Calculated properties

r2SCAN+U run on Fe2Bi5O12 (space group C2/m, #12) finished: formation energy = -1.33 eV/atom
r2SCAN meta-GGA run on Ni2BiS (space group Pmma) finished: net magnetic moment = 0.00 μB/atom
r2SCAN meta-GGA run on ScHf2N3 (space group P-3m1) finished: density = 10.68 g/cm³, energy above competing phases = 11 meV/atom, cohesive energy = 7.22 eV/atom, states at Fermi level = 0.24 per eV per atom
r2SCAN+rVV10 run on CoBaO2(01-11) surface (space group P3_121, #152) finished: surface energy = 0.87 J/m2
the study of doping limits (r2SCAN, against HSE06's band edges) run on Ruddlesden-Popper Ba2ZrO4 (space group I4/mmm) finished: n-type doping limit below the conduction-band bottom = -0.46 eV, p-type doping limit above the valence-band top = 0.86 eV
r2SCAN meta-GGA run on orthorhombic perovskite CeBaO3 (space group Pnma, #62) finished: formation energy = -3.43 eV/atom; vs observed: formation enthalpy = -1690 kJ/mol (298.15 K, solution calorimetry in HCl + KI)
r2SCAN+rVV10 run on Cs3Ca2F7 (space group I4/mmm) finished: density = 4.28 g/cm³, energy above competing phases = 0 meV/atom, cohesive energy = 4.73 eV/atom
r2SCAN meta-GGA run on Sr3CaHf4O12 (space group Pm), (10-1) surface finished: surface energy = 1.33 J/m2
r2SCAN meta-GGA run on ZnSr2O3 (space group C2/c, #15) finished: formation energy = -2.54 eV/atom
HSE06 hybrid DFT run on Sr2SbCl (space group R-3m, #166) finished: net magnetic moment = 0.00 μB/atom
RPBE run on In3Ce(111) surface (space group Pm-3m, #221) finished: adsorption energy of H by RPBE = 0.02 eV
HSEsol run on In8CdCu7Te16 (space group I-4, #82) finished: volume = 30.3 Å³/atom
GGA-PBEsol run on RhTa3 (space group Pm-3n, #223) finished: density = 16.07 g/cm³, energy above competing phases = -41 meV/atom, states at Fermi level = 0.44 per eV per atom
r2SCAN+rVV10 run on ordered In0.5Al0.5Bi(211) surface (space group I-42d, #122) finished: surface energy = 0.55 J/m2
r2SCAN meta-GGA run on Rh3BaSb2 (space group C2/m, #12) finished: shear modulus = 47 GPa, Young's modulus = 121 GPa
RPBE run on Ir3Sr2O8(100) surface (space group C2/m, #12) finished: adsorption energy of CO by RPBE = -1.062 eV
r2SCAN meta-GGA run on GaZn2AgS4 (space group I-42m, #121) finished: computed band gap = 2.04 eV
r2SCAN+rVV10 run on elpasolite ScNaCs2F6 (space group Fm-3m, #225) finished: volume = 16.7 Å³/atom
r2SCAN+U run on TaCoSr2O6 (space group Fm-3m, #225) finished: net magnetic moment = 0.00 μB/atom
r2SCAN meta-GGA run on Nb3Ta4 (space group R-3m, #166) finished: net magnetic moment = 0.00 μB/atom
r2SCAN meta-GGA run on Rh3La (space group R-3m, #166) finished: formation energy = -0.55 eV/atom
r2SCAN meta-GGA run on VCu2KSe4 (space group Ama2, #40), neutral missing copper atom finished: change of the net moment by a vacancy = 0.00 μB
r2SCAN meta-GGA run on Nb2TiC3 (space group C2/m, #12), isolated Si solute atom finished: heat of solution of Si on C's site = 3.27 eV, heat of solution of Si on C's site at saturation = 3.79 eV, change of volume by one atom of Si on C's site = 10.8 Å³
GGA-PBEsol run on ZrTi3N4 (space group Cmmm) finished: formation energy = -1.88 eV/atom